Lattice constant a: calculated and measured

chalcopyrite MgSiAs2
- calculated, PBEsol: 5.936 Å
- calculated, PBE: 5.967 Å
- calculated, HSE06: 5.911 Å
- calculated, r2SCAN: 5.912 Å
- measured: 5.908 Å

HoNi4B (P6/mmm)
- calculated, PBE: 4.95 Å
- measured: 4.975 Å (298 K)

Hf5Ga3 (P63/mcm)
- calculated, r2SCAN: 7.943 Å
- calculated, PBE: 8.023 Å
- calculated, PBEsol: 7.939 Å
- measured: 7.962 Å (diffraction)
- measured: 7.96 Å (powder X-ray diffraction)

3R-ZnIn2S4
- calculated, r2SCAN+D3(BJ): 3.874 Å
- calculated, PBE+D3(BJ): 3.883 Å
- calculated, HSE06+D3: 3.88 Å
- measured: 3.85 Å (triply primitive hexagonal cell)
- measured: 3.873 Å (polytype IIIa)

ullmannite NiSbS
- calculated, PBEsol: 5.857 Å
- calculated, PBE: 5.956 Å
- calculated, r2SCAN: 5.93 Å
- measured: 5.91 Å (ullmannite, X-ray diffraction)

ZrCuSn2 (P4/nmm)
- calculated, PBEsol: 4.134 Å
- measured: 4.135 Å

hcp Y (P63/mmc)
- calculated, PBEsol: 3.597 Å
- calculated, r2SCAN: 3.685 Å
- calculated, PBE0: 3.652 Å
- calculated, BLYP: 3.691 Å
- calculated, PBE: 3.653 Å
- measured: 3.646 Å (hcp)
- measured: 3.647 Å

cubic antiperovskite Na3SeH
- calculated, r2SCAN: 4.498 Å
- calculated, HSE06: 4.513 Å
- calculated, PBEsol: 4.499 Å
- measured: 4.559 Å (cubic antiperovskite, 300 K, synchrotron powder XRD)

Rh3Al (Pm-3m)
- calculated, PBEsol: 3.781 Å
- measured: 3.808 Å (Cu3Au type)

URhGa5 (P4/mmm)
- calculated, PBEsol: 4.26 Å
- calculated, r2SCAN: 4.286 Å
- measured: 4.299 Å (HoGa5Co type)

rhombohedral Ca3SiO5 (R3m)
- calculated, PBE: 7.172 Å
- calculated, r2SCAN: 7.119 Å
- calculated, PBEsol: 7.091 Å
- measured: 7 Å (diffraction)
- measured: 7.15 Å (hatrurite)

Y3CuSnSe7 (P63)
- calculated, r2SCAN: 10.2 Å
- calculated, HSE06: 10.19 Å
- measured: 10.127 Å (hexagonal)

RbMnBr3 (P63/mmc)
- calculated, PBE: 7.634 Å
- measured: 7.462 Å (CsNiCl3 type, X-ray diffraction)
- measured: 7.56 Å (diffraction)

L12-ordered Au3Cu
- calculated, PBE: 4.045 Å
- calculated, PBEsol: 3.974 Å
- calculated, r2SCAN: 4.011 Å
- measured: 3.985 Å (cP4)
- measured: 3.98 Å (diffraction)

defect chalcopyrite ZnGa2S4 (I-4)
- calculated, r2SCAN: 5.307 Å
- calculated, LDA: 5.189 Å
- calculated, PBE0: 5.341 Å
- calculated, r2SCAN0: 5.311 Å
- calculated, HSE06: 5.343 Å
- measured: 5.274 Å (defect chalcopyrite, 298 K, structure assignment uncertain)
- measured: 5.27 Å

SrGa4 (I4/mmm)
- calculated, r2SCAN: 4.422 Å
- calculated, PBE: 4.497 Å
- calculated, PBEsol: 4.393 Å
- measured: 4.44 Å (diffraction)
- measured: 4.43 Å (BaAl4 type)